{"compound": "In₂SSe", "system": "nanosheet", "method": "WC", "remark": "without LO-TO splitting", "highest optical phonon frequency at Γ [1/cm]": 290}
{"compound": "ScCu2AlO4", "space_group": "C2/m", "method": "SevenNet-l3i5+D3(BJ) (machine-learned potential)", "remark": "without LO-TO splitting", "highest optical phonon frequency at Γ [1/cm]": 716}
{"compound": "InSbSeTe₂", "system": "nanosheet, isotropic in-plane strain of +6%", "method": "revPBE", "remark": "without LO-TO splitting", "highest optical phonon frequency at Γ [1/cm]": 148}
{"compound": "GePd₃SnZn₃", "space_group": "Pm", "method": "PET-OMat-S (machine-learned potential)", "remark": "without LO-TO splitting", "highest optical phonon frequency at Γ [1/cm]": 184}
{"compound": "Mg₂O₃Zn", "space_group": "P3̄m1", "method": "r2SCAN", "remark": "without LO-TO splitting", "highest optical phonon frequency at Γ [1/cm]": 635}
{"compound": "rock-salt TiC", "space_group": "Fm-3m", "system": "+1% uniaxial strain along [001]", "method": "GFN1-xTB (tight binding)", "remark": "without LO-TO splitting", "highest optical phonon frequency at Γ [1/cm]": 389}
{"compound": "hexagonal Na3Sb", "space_group": "P63/mmc", "system": "on the lattice of Na3Bi", "method": "PBEsol", "remark": "without LO-TO splitting", "highest optical phonon frequency at Γ [1/cm]": 187}
{"compound": "MoS₂", "system": "nanosheet, isotropic in-plane strain of +1.6%", "method": "PBE", "remark": "without LO-TO splitting", "highest optical phonon frequency at Γ [1/cm]": 454}
{"compound": "hcp Pd", "method": "PBE", "remark": "without LO-TO splitting", "highest optical phonon frequency at Γ [1/cm]": 206}
{"compound": "Al2WHfN4", "space_group": "P3m1", "method": "PET-OMat-S (machine-learned potential)", "remark": "without LO-TO splitting", "highest optical phonon frequency at Γ [1/cm]": 750}
{"compound": "Ga₄Li₁₂O₁₁S", "space_group": "Amm2", "method": "PET-OMat-S (machine-learned potential)", "remark": "without LO-TO splitting", "highest optical phonon frequency at Γ [1/cm]": 675}
{"compound": "Ga₂La", "space_group": "P6/mmm", "system": "+0.75% isotropic strain within the (0001) plane", "method": "PBEsol", "remark": "without LO-TO splitting", "highest optical phonon frequency at Γ [1/cm]": 241}
{"compound": "CdTe", "space_group": "P6₄22", "method": "PBEsol", "remark": "without LO-TO splitting", "highest optical phonon frequency at Γ [1/cm]": 170, "measured": "CdTe (F-43m): highest zone-centre phonon 141 cm⁻¹ (Raman scattering)"}
{"compound": "Mn₂SSe", "space_group": "R3̄m", "system": "+4.5% biaxial strain parallel to (0001), zero out-of-plane strain", "method": "PBEsol", "remark": "without LO-TO splitting", "highest optical phonon frequency at Γ [1/cm]": 220}
{"compound": "WMoO4", "space_group": "Cmmm", "system": "-1.5% uniaxial strain along [010]", "method": "PBE", "remark": "without LO-TO splitting", "highest optical phonon frequency at Γ [1/cm]": 706}
{"compound": "O₃TlY", "space_group": "R32", "method": "MACE-MPA-0 (machine-learned potential)", "remark": "without LO-TO splitting", "highest optical phonon frequency at Γ [1/cm]": 525}
{"compound": "hcp Ag", "space_group": "P63/mmc", "system": "-1% uniaxial strain along [0001]", "method": "EAM (force field)", "remark": "without LO-TO splitting", "highest optical phonon frequency at Γ [1/cm]": 172}
{"compound": "FeSeTe", "space_group": "Pmn2₁", "system": "uniaxial strain ∥ [010]: +1.5%", "method": "PBE", "remark": "without LO-TO splitting", "highest optical phonon frequency at Γ [1/cm]": 274}
{"compound": "YSi2", "space_group": "P6/mmm", "system": "+1% biaxial strain in the (0001) plane", "method": "PBEsol", "remark": "without LO-TO splitting", "highest optical phonon frequency at Γ [1/cm]": 395}
{"compound": "GeSe", "system": "sheet, +1.5% biaxial strain in its plane", "method": "PET-OMat-S (machine-learned potential)", "remark": "doubtful: it relaxed to a cell whose proportions differ from the given one's by over 8%; without LO-TO splitting", "highest optical phonon frequency at Γ [1/cm]": 239}
{"compound": "Ba₂O₆ScTa", "space_group": "P4/mmm", "method": "PBE", "remark": "without LO-TO splitting", "highest optical phonon frequency at Γ [1/cm]": 722}
{"compound": "ClI₂Na₃", "space_group": "P3̄m1", "system": "+1.5% isotropic strain within the (0001) plane", "method": "PBE", "remark": "without LO-TO splitting", "highest optical phonon frequency at Γ [1/cm]": 179}
{"compound": "AlCu", "space_group": "P4/mmm", "system": "+0.75% isotropic strain within the (001) plane", "method": "PBEsol", "remark": "without LO-TO splitting", "highest optical phonon frequency at Γ [1/cm]": 259}
{"compound": "2H-S₂Ta", "system": "P = 3 GPa", "method": "optB88-vdW", "remark": "without LO-TO splitting", "highest optical phonon frequency at Γ [1/cm]": 411, "measured": "S2Ta (2H, P63/mmc) at ambient pressure: highest zone-centre phonon 404 cm⁻¹ (single crystal, 300 K, Raman spectroscopy)"}